Computed values

DFT (r2SCAN) gives Y5Cu4Al (space group P4/mmm) a calculated band-gap energy of 0.0 eV.

N12 predicts that HfTaSeTe3 (space group Pm) has a calculated band-gap energy of 0.0 eV.

HSE06+D3 predicts that C5N4 (space group R3c) (+2.25% shear strain between [1-100] and [11-20]) has a calculated band-gap energy of 7.6 eV.

HSE06+D3 predicts that CTe2 (space group P42/mnm) (at 0.5 GPa) has a calculated band-gap energy of 1.6 eV.

HSEsol predicts that Ta2TiNb12 (space group I4/m) (uniaxial ε_[001] = -2.25%, ε_⊥ = 0) has a calculated band-gap energy of 0.0 eV.

DFT (LDA) predicts that high quartz (SiO2) has a calculated band-gap energy of 5.8 eV. Measurements on SiO2 (phase not stated) find a band gap of 9.0 eV (300 K).

vdW-DF2 predicts that In3Ga3PAs5 (space group R3) (ε_[0001] = +0.5%, uniaxial) has a calculated band-gap energy of 0.0 eV.

hybrid DFT (HSE06) predicts that CuSbTe2 (space group Amm2) has a calculated band-gap energy of 0.0 eV.

hybrid DFT (HSE06) predicts that KHCl2 (space group P21/m) has a calculated band-gap energy of 6.7 eV.

HSE06+D3(BJ) predicts that SnBiTe3 (space group P-31m) has a calculated band-gap energy of 0.5 eV.

M06-2X predicts that SnWO5 (space group C2) (uniaxial ε_[010] = +3%, ε_⊥ = 0) has a calculated band-gap energy of 7.1 eV.

hybrid DFT (HSE06) gives Ge2BiSbS6 (space group Cm) a calculated band-gap energy of 1.1 eV.

hybrid DFT (HSE06) predicts that NbIr2Al (space group Fm-3m) has a calculated band-gap energy of 0.0 eV.

HSEsol gives Sr2Mn4PbSi3 (space group Amm2) a calculated band-gap energy of 0.0 eV.

evGW0@r²SCAN gives HgCl2 (space group Pnma) a calculated band-gap energy of 5.8 eV. Experiment gives it a band gap of 4.4 eV.

HSE06+D3(BJ) predicts that Mo2ReSnS8 (space group Amm2) has a calculated band-gap energy of 0.0 eV.

optB86b-vdW predicts that Cr3Si (space group Fm-3m) has a calculated band-gap energy of 0.0 eV. As measured, Cr3Si (A15, Pm-3n) has a band gap of 0 eV (metallic, no gap).

MS-B86bl gives Pb2CdBr6 (space group P-31m) (ε_[11-20] = -1%, uniaxial) a calculated band-gap energy of 3.2 eV.

hybrid DFT (HSE06) gives Ta4VW (space group Pmma) a calculated band-gap energy of 0.0 eV.

HSE03 gives Ni4CuAl3 (space group Pmmm) a calculated band-gap energy of 0.0 eV.

PBEsol+D3(BJ) gives naphthalene (C10H8) (pressurized to 1.5 GPa) a calculated band-gap energy of 2.8 eV. Measurements on C10H8 (P21/c) at ambient pressure find a band gap of 5.0 eV (lower end of the quoted range of measured gaps).

DFT (r2SCAN) predicts that Hg3Sn2Se5 (space group I4/mmm) has a calculated band-gap energy of 0.0 eV.

hybrid DFT (HSE06) predicts that Na3PuO4 (space group Fmmm) (biaxially strained by +1.2% in the (001) plane) (remark: doubtful) has a calculated band-gap energy of 0.0 eV.

HSE12s predicts that Ca3Ta2O3Se4 (space group P63) (using the Ca3Ta2O3S4 cell parameters) has a calculated band-gap energy of 0.0 eV.

DFT-PBEsol predicts that RuCo4Al5 (space group Cmmm) (biaxially strained by -2.4% in the (001) plane, cell otherwise fixed) has a calculated band-gap energy of 0.0 eV.

DFT (r2SCAN) gives TaSi3C4 (space group Amm2) (pressurized to 6 GPa) a calculated band-gap energy of 0.0 eV.

hybrid DFT (HSE06) gives Ag5Cu3 (space group I4mm) (ε_[100] = -2%, uniaxial) a calculated band-gap energy of 0.0 eV.

B3PW91 predicts that Tl2PdF3Br (space group Amm2) (+4.5% [001]/[100] shear strain) has a calculated band-gap energy of 3.2 eV.

HISS gives Sr4In2Hg6Sn3Ge5 (space group Fmm2) a calculated band-gap energy of 0.0 eV.

HSE12 predicts that C6F4I2 (space group P21/c) (pressurized to 1 GPa) has a calculated band-gap energy of 4.4 eV.

MS0 gives LaY3Si4 (space group Cm) (Cm configuration, 44% heteroatomic pairs) a calculated band-gap energy of 0.0 eV.

DFT-PBEsol predicts that ZrTiSi (space group Pnma) (using the ZrNiSi cell parameters) has a calculated band-gap energy of 0.0 eV.